[MACE-MPA-0 (machine-learned potential)] cubic LaMgAl4 in F-43m: lowest zone-centre optic mode frequency (negative when imaginary) = 103.6 1/cm
[SCAN] tetragonal Mn2AlInN in P4/mmm: net magnetization = 1.5 μB/atom
[r2SCANh] ZnInGaSe3Te in P1, P1 order with 50% unlike pairs: calculated bandgap = 1.7 eV
[r2SCAN+rVV10] rhombohedral GST-427: directionally averaged hole effective mass (harmonic mean) = 0.051 m0
[PBEsol] NbCr3Al2C2 in P3m1: C33 = 348.3 GPa, C44 = 146.5 GPa, Poisson's ratio νH in the Hill approximation = 0.216, longitudinal sound velocity vl (polycrystalline) = 8.013 km/s, shear sound speed (polycrystalline) = 4.821 km/s, elastic-constant Debye temperature TD = 699.0 K
[PBEsol] tetragonal MoCu2Al in P4/mmm: average DOS within approximately ±0.2 eV of the Fermi level = 0.290 states/eV per atom, average electron speed at the Fermi level = 6.371 10⁵ m/s, Voigt–Reuss–Hill shear modulus = 83.05 GPa, Hill Young's modulus EH = 216.3 GPa, C11 = 273.2 GPa, C12 = 131.6 GPa
[r²SCAN] rhombohedral InSc2Al4N7 in R3m, +2% (0001) biaxial strain: electron band mass = 0.37 m0
[vdW-DF-cx] monoclinic ordered Cd0.6Zn0.4Te in Cm, ε_biax = +1.6% in the (100) plane, all other strains zero: calculated bandgap = 0.7 eV [lab value: Cd0.6Zn0.4Te (alloy, F-43m): band gap 1.84 eV (film, 4.5 K, exciton photoluminescence plus binding energy)]
[r²SCAN] Pb3SnSeTe2S in Fmm2 (remark: doubtful: the cells may differ in a second way, such as a distortion that only some of them made, so their differences needn't come from the stated change): calculated bandgap = 0.5 eV
[r2SCAN+rVV10] trigonal SnPtS4 in P3m1, -2% (0001) biaxial strain: mean atomic volume = 21 Å3/atom
[MACE-MPA-0 (machine-learned potential)] Hf2TiIrO8 in C2/m, -4.5% biaxial strain in the (001) plane: mean atomic volume = 12 Å3/atom
[r2SCAN+D3(BJ)] trigonal HfZrMo2N4 in P3m1 (remark: doubtful: it includes the strain energy of another functional's geometry): heat of formation = -0.9 eV atom⁻¹
[r²SCAN] trigonal In2Al4P3Sb3 in P3m1: length of lattice vector a = 4.209 angstrom, lattice parameter c = 20.73 angstrom, theoretical density = 4.154 g/cm³, mean NN distance = 2.497 angstrom
[HSE12] MnBr2Cl in Ama2: calculated bandgap = 0.0 eV
[PBEsol] CoCuAs in P4/nmm: average DOS within approximately ±0.2 eV of the Fermi level = 0.785 states/eV per atom, degree of spin polarisation around EF = 8.05 %, maximum local spin moment = 0.109 μ_B
[r²SCAN] trigonal BeCdHgSe3 in P3m1: heat of formation = -0.5 eV atom⁻¹
[r²SCAN] Sc3P2Bi in P63/mmc, -1.5% uniaxial strain along [0001]: mean atomic volume = 21 Å3/atom
[LAK] hexagonal Hf4MgN2S in P-6m2 (remark: doubtful: it includes the strain energy of another functional's geometry): heat of formation = -1.2 eV atom⁻¹
[r²SCAN] trigonal HfSn2PtS8 in P3m1, +3.6% (0001) biaxial strain: optical absorption threshold at 10 per micron = 1.919 eV, reflectance R at λ = 589 nm = 33.56 %, refractive index at 589 nm = 3.535, extinction coefficient at 589 nm = 0.848, refractive index at 193 nm = 2.209, extinction coefficient at 193 nm = 1.761
[r²SCAN] tetragonal V5ReRu4 in P4/mmm: theoretical density = 10.46 g/cm³, mean NN distance = 2.579 angstrom, length of lattice vector a = 2.995 angstrom, lattice parameter c = 14.96 angstrom, avg. NN distance at the Re site (8 neighbors) = 2.582 angstrom
[r²SCAN] cubic tantalum metal in Fd-3m: mean atomic volume = 19 Å3/atom [lab value: Ta (P-421m): volume 18.44 Å³/atom (295 K, diffraction)]
[r²SCAN] MgHg4SeTe4 in Imm2, on the lattice of CdHg4SeTe4: mean NN distance = 2.797 angstrom, avg. NN distance at the Mg site (4 neighbors) = 2.800 angstrom
[HSE06] tetragonal Ge2W in I4/mmm: calculated bandgap = 0.0 eV
[PBEsol] orthorhombic BaGa2Se4 in Cccm, +2.25% (010) biaxial strain: electron band mass = 0.38 m0